Q: What does PBE+D3 give for AlIn3N3Sb (space group R3m, No. 160)?
A: The N(E) within ~0.2 eV of E_F is 0.300 states/eV per atom.

Task: estimate the SevenNet-0 (machine-learned potential) result for CuOTeY (space group Pmm2, No. 25).
Answer: heat of formation -1.45 eV/atom

Q: What does LDA give for B1 lead(II) telluride?
A: The average volume per atom is 32.6 A^3/atom.
In the lab, PbTe (Fm-3m) shows a volume of 33.36 Å³/atom (120 K, diffraction).

Task: estimate the PBE result for Ga8N5P3 (space group P3m1, No. 156).
Answer: N(E) within ~0.4 eV of E_F 0.274 states/eV per atom

Q: What does r2SCAN give for SrAl2HfO6 (space group I-42m)?
A: The heat of formation is -3.36 eV/atom.

Q: What does PBEsol give for BiSb3Se2Te4 (space group Cm, No. 8) (-0.8% isotropic strain within the (001) plane)?
A: The distance from Se to its farthest first-shell neighbor is 3.088 angstrom and the strain along the (001) plane normal is 0.663 %.

Q: What does CHGNet 0.3.0 (machine-learned potential) give for chalcopyrite zinc germanium arsenide (space group I-42d, No. 122)?
A: The lowest zone-center optical phonon frequency (negative if imaginary) is 22.49 cm-1.

Task: estimate the PET-OMAD-S (machine-learned potential) result for ordered In0.5Ga0.5P0.5As0.5 (space group P3m1, No. 156).
Answer: lowest zone-center optical phonon frequency (negative if imaginary) 48.21 cm-1

Task: estimate the GW (G0W0@PBE) result for As4Si3 (space group P-43m, No. 215).
Answer: theoretical bandgap 0.70 eV

Task: estimate the optB88-vdW result for Mo2Nb (space group I4/mmm, No. 139).
Answer: single-crystal elastic constant C13 149.2 GPa, single-crystal elastic constant C33 396.0 GPa, single-crystal elastic constant C44 79.16 GPa, polycrystalline Poisson's ratio ν (Hill average) 0.320, polycrystalline longitudinal sound velocity 6.158 km/s and polycrystalline transverse sound velocity 3.167 km/s

Task: estimate the PBE+D3 result for ClMg2P (space group R3m, No. 160) (remark: doubtful: the gap is so narrow that the bands may be inverted).
Answer: reciprocal of the direction-averaged inverse hole effective mass 0.348 m_0

Q: What does MACE-MPA-0 (machine-learned potential) give for GaYBN3 (space group P3m1)?
A: The heat of formation is -0.38 eV/atom.

Task: estimate the PBE+U result for BiCrMnO6 (space group P42nm, No. 102).
Answer: maximum local spin moment 3.060 μB

Q: What does GFN1-xTB (tight binding) give for ordered W0.5Mo0.5S0.5Se1.5 (space group P3m1, No. 156) (-2% isotropic strain within the (0001) plane)?
A: The average volume per atom is 18.1 A^3/atom.

Q: What does PBEsol give for wurtzite aluminium phosphide (space group P63mc, No. 186)?
A: The polycrystalline shear modulus in the Voigt-Reuss-Hill approximation is 44.30 GPa, the isotropic Young's modulus in the Voigt–Reuss–Hill (VRH) scheme is 113.6 GPa, the single-crystal elastic constant C11 is 152.4 GPa, the single-crystal elastic constant C12 is 61.01 GPa and the single-crystal elastic constant C13 is 45.69 GPa.

Q: What does CHGNet 0.3.0 (machine-learned potential) give for Al2BAs3 (space group P3m1)?
A: The polycrystalline shear modulus in the Voigt-Reuss-Hill approximation is 12.16 GPa, the isotropic Young's modulus in the Voigt–Reuss–Hill (VRH) scheme is 34.27 GPa, the single-crystal elastic constant C11 is 74.79 GPa, the single-crystal elastic constant C12 is 51.90 GPa, the single-crystal elastic constant C13 is 54.46 GPa and the single-crystal elastic constant C33 is 109.7 GPa.

Task: estimate the MACE-MPA-0 (machine-learned potential) result for As3Ga2In4Sb3 (space group C2, No. 5).
Answer: average volume per atom 30.6 A^3/atom

Task: estimate the r2SCAN result for Cu3Fe (space group Fm-3m, No. 225) (lattice fixed to that of Ni3Fe).
Answer: total magnetic moment per atom 0.75 μB per atom

Q: What does PBEsol give for alpha-cristobalite-like CO2 (space group P41212)?
A: The polycrystalline shear modulus in the Voigt-Reuss-Hill approximation is 137.8 GPa, the isotropic Young's modulus in the Voigt–Reuss–Hill (VRH) scheme is 306.6 GPa, the single-crystal elastic constant C11 is 344.4 GPa, the single-crystal elastic constant C12 is 24.39 GPa and the single-crystal elastic constant C13 is 61.98 GPa.
As measured, CO2 (solid, Pa-3) has a Young's modulus of 13.12 GPa (80 K).

Task: estimate the PBE result for MgY2Te4 (space group P-6m2) (+2% biaxial strain in the (0001) plane).
Answer: CBM effective mass 1.10 m_0

Q: What does PBE give for Ag2In (space group P63/mmc, No. 194)?
A: The average volume per atom is 19.7 A^3/atom.

Q: What does EAM (force field) give for ordered W0.5Mo0.5Co3 (space group P-6m2, No. 187) (+1.5% axial strain in the [11-20] direction)?
A: The average volume per atom is 12.2 A^3/atom.

Task: estimate the PBEsol result for AuScZn2 (space group Fm-3m, No. 225) (lattice fixed to that of AuAgZn2).
Answer: N(E) within ~0.2 eV of E_F 0.292 states/eV per atom and Fermi-surface average of v_F 6.614 10⁵ m/s

Q: What does MACE-MPA-0 (machine-learned potential) give for Zr2HfN3 (space group P-3m1) (on the lattice of Zr2TiN3)?
A: The bulk modulus B_0 is 365 GPa.